Simulation summary

YLuAl₂O₆ in P3̄m1, ε = +2% along [11̄00], all other strain components zero
functional: r2SCAN
electron effective mass m*: 0.39 m_e

NbMnNiAl in F-43m
functional: LDA
density of states within about 0.2 eV of the Fermi energy: 0.818 states/eV per atom
Fermi velocity averaged over the Fermi surface: 2.792 10⁵ m/s

ScInCS in P2/m, +1.5% uniaxial strain along [001], other dimensions held
functional: OFR2
density of states within about 0.2 eV of the Fermi energy: 0.150 states/eV per atom

NiPtAg₁₂ in P1̄
functional: HSE06
computed band gap Eg: 0.0 eV

C₁₆H₁₂O₂S₉ in P1̄
functional: rVV10
lattice parameter a: 6.467 angstrom
lattice parameter b: 9.929 angstrom
cell length c: 16.11 angstrom
density ρ: 1.781 g/cm^3
avg. NN distance rNN: 1.310 angstrom
observed: a = 6.556, b = 9.963, c = 16.133 Å (single crystal, 150 K, single-crystal X-ray diffraction, on the paper's own axes)

NaCrSe₂ in P3̄m1
functional: LDA
directional harmonic mean hole mass ⟨1/mh*⟩⁻¹: 2.340 m_e
Hill-averaged shear modulus GH: 33.45 GPa
E_VRH: 84.34 GPa
elastic stiffness constant C11: 115.2 GPa
elastic stiffness constant C12: 39.10 GPa
elastic stiffness constant C13: 33.51 GPa

V₂MoIr₉ in P4/mmm
functional: PBEsol
elastic stiffness constant C33: 603.3 GPa
elastic stiffness constant C44: 281.0 GPa
Voigt-Reuss-Hill Poisson ratio ν_VRH: 0.229
longitudinal acoustic velocity (polycrystalline average): 5.919 km/s
polycrystalline transverse sound velocity: 3.508 km/s
Debye temperature (elastic): 481.6 K

orthorhombic LuGaO₃
functional: HSE06@PBE
computed min. direct gap: 5.549 eV

TaMn₄Al₃ in P4/mmm
functional: r2SCAN
remark: doubtful: the run may have ended in a false, metastable or unconverged electronic or spin state
density of states within about 0.2 eV of the Fermi energy: 0.581 states/eV per atom
spin polarisation near the Fermi level: -57.08 %
maximum local spin moment: 3.187 μB

TiPt₂Al₅ in I4/mmm, uniaxially strained by +1.2% along [100]
functional: EAM (force field)
strain energy per atom: 0.608 meV/atom
uniaxial stress (tension positive): 1.029 GPa

PbSi₆C₃Ge₄ in Imm2
functional: LDA
remark: doubtful: it includes the strain energy of another functional's geometry
E_form: 0.4 eV per atom

Ta₂AlC MAX phase in P6₃/mmc
functional: N12
density of states within about 0.2 eV of the Fermi energy: 0.350 states/eV per atom

TaNb₄ in I4/m
functional: MACE-MPA-0 (machine-learned potential)
elastic stiffness constant C11: 201.6 GPa
elastic stiffness constant C12: 172.6 GPa
elastic stiffness constant C13: 132.7 GPa
elastic stiffness constant C33: 233.8 GPa
elastic stiffness constant C44: -4.35 GPa

ScZrBi in P4/nmm
functional: HSE06
average volume per atom: 24 Å³ per atom

TaNi₇ in C2/m
functional: PBEsol
density of states within about 0.2 eV of the Fermi energy: 1.317 states/eV per atom
spin polarisation near the Fermi level: -10.35 %
maximum local spin moment: 0.111 μB

VTe₂ in Pnnm
functional: PBEsol
remark: not the ground state
total magnetic moment per atom: 0.0 μB per atom